According to LDA, orthorhombic Hf3Co6Al2In (No. 71) has a net magnetic moment of 0.20 μB/atom.
According to HSE06, orthorhombic SrPdSb (No. 63) (remark: doubtful) has a density of states within about 0.4 eV of the Fermi level of 0.468 states/eV per atom.
At the r²SCAN+rVV10 level, tetragonal ZrAlC2 (No. 123) shows a volume of 11.7 Å³/atom.
According to LDA, chalcopyrite CuBS2 (+3% equibiaxial strain in (110)) has a calculated smallest direct gap of 1.745 eV. As measured, CuBS2 (I-42d) has an optical gap of 3.61 eV (at an unstated temperature, by diffuse reflectance, on a powder).
At the PBEsol level, SrAg2PbCl6 (R-3) (-1.5% uniaxial strain along [1-100]) shows a volume of 28.1 Å³/atom.
At the SevenNet-l3i5 (machine-learned potential) level, rhombohedral MoPd3 (No. 166) shows a volume of 15.4 Å³/atom.
At the PBEsol level, monoclinic CaInGe (No. 12) (with the lattice vectors of SrInGe) shows a density of states within about 0.2 eV of the Fermi level of 0.342 states/eV per atom, a Drude plasma energy (mean over directions) of 3.539 eV and a resistivity times mean free path, ρλ (mean over directions) of 27.73 10⁻¹⁶ Ω m².
According to HSE06, InAl3N3Sb (Pm) (on the lattice of InAl3N3As) has a density of states within about 0.2 eV of the Fermi level of 0.101 states/eV per atom.
According to PBEsol, tetragonal Ba3SiSe5 (No. 140) has a static dielectric constant of 17.4.
At the LDA level, hexagonal Ti3InN2 (No. 194) (remark: doubtful: it includes the strain energy of another functional's geometry) shows a formation energy of -1.67 eV/atom.
At the PBEsol level, tetragonal HfAu2Cu (No. 123) shows a density of states within about 0.2 eV of the Fermi level of 0.647 states/eV per atom and a mean Fermi velocity of 4.571 10⁵ m/s.
According to evGW0@PBEsol, hexagonal NaBrF2 (No. 194) (at p = 4 GPa) has a calculated band gap of 5.13 eV.
At the r²SCAN level, monoclinic CaMo2O5 (No. 11) (+1.5% equibiaxial strain in (100)) shows a volume of 13.1 Å³/atom.
According to HSEsol, L12 Pt3Ag has a calculated band gap of 0.00 eV.
According to HSE06+D3, Te4AsP3I4 (P3m1) has a volume of 29.9 Å³/atom.
At the r²SCAN level, tetragonal Ag2ScInS4 (No. 82) shows a lattice constant a of 5.836 Å, a lattice constant c of 11.46 Å, a density of 4.285 g/cm³, a mean distance to the nearest neighbour of 2.483 Å, a shortest distance from In to its first shell of neighbours of 2.473 Å and a longest distance from In to its first shell of neighbours of 2.473 Å.